Computed values

Formula	Symmetry	Case	Method	Remark	Result	measured
zircon-type LuPO₄	-	-	DFT-HSE06	-	calculated smallest direct band-gap energy E_g,dir 7.99 eV; calculated band gap including spin-orbit coupling 7.99 eV; volumetric mass density 6.46 g/cm³; energy above the convex hull of competing phases -159 meV atom⁻¹	optical gap 8.6 eV (host exciton creation energy), band gap 8.3 eV, density 6.53 g/cm³
LuBa₂O₄	I4/mmm	-	DFT-r2SCAN	-	V/N 18 Å³/atom	-
Ru2Pt3	I4/mmm	-	DFT-r2SCAN	-	formation energy 0.0 eV atom⁻¹	-
Y4C7	P21/c	interstitial Na	a hydrogen-like model (on r2SCAN's band mass)	a hydrogen-like estimate	E_C − E_D 0.00 eV; depth of the defect's deepest level from the nearer band edge 0.00 eV	-
AlHg₂CuSe₄	I4̄	-	DFT-r2SCAN	-	ε_elec from r2SCAN 11.64	-
Cu₂OsSc₈	C2/m	-	DFT-HSE06	-	calculated band gap 0.0 eV	-
CdCu₂SiTeSe₃	Cm	neutral missing Cu atom (VCu)	r2SCAN with the RPA's correction	-	Cu vacancy formation energy with RPA correction 0.54 eV	-
Ta₂SrO₆	Pnma	-	DFT-HSE06	-	calculated smallest direct band-gap energy E_g,dir 4.82 eV; volumetric mass density 7.63 g/cm³	band gap 4.4 eV (orthorhombic)
CdTiB₂O₆	R3̄	-	DFT-HSE06	-	V/N 10 Å³/atom	-
Fe2Ni5Ga	P4/mmm	-	DFT-r2SCAN	-	V/N 11 Å³/atom	-
Pt₃Ca₂O₈ (0001) surface	R3̄m	-	DFT-r2SCAN	-	surface energy σ 0.9 J/m²	-
Cd₂Si₂As₃P	C2	-	the study of doping limits (r2SCAN, against HSE06's band edges)	-	n-type Fermi-level pinning position below the conduction band edge 0.16 eV; p-type doping limit above the VBM -0.26 eV; larger of the doping-limit offsets E_C − E_lim(n) and E_lim(p) − E_V 0.16 eV	-
Ti₃LiTe₆	P3̄1m	-	r2SCAN+rVV10	-	modulus of rigidity 23 GPa; elastic modulus (E) 55 GPa	-
AlTi₃C₄	Pm3̄m	-	DFT-r2SCAN	-	net spin moment 0.0 μB per atom	-
Ga₂ZnSc₃ (101̄0) surface	P3̄m1	-	DFT-r2SCAN	-	vacuum work function 3.6 eV	-
GaInMgTe₄	I4̄	-	derived from HSE06, and from the study of doping limits (r2SCAN, against HSE06's band edges)	-	energy difference between the n-type and p-type doping limits 0.76 eV	-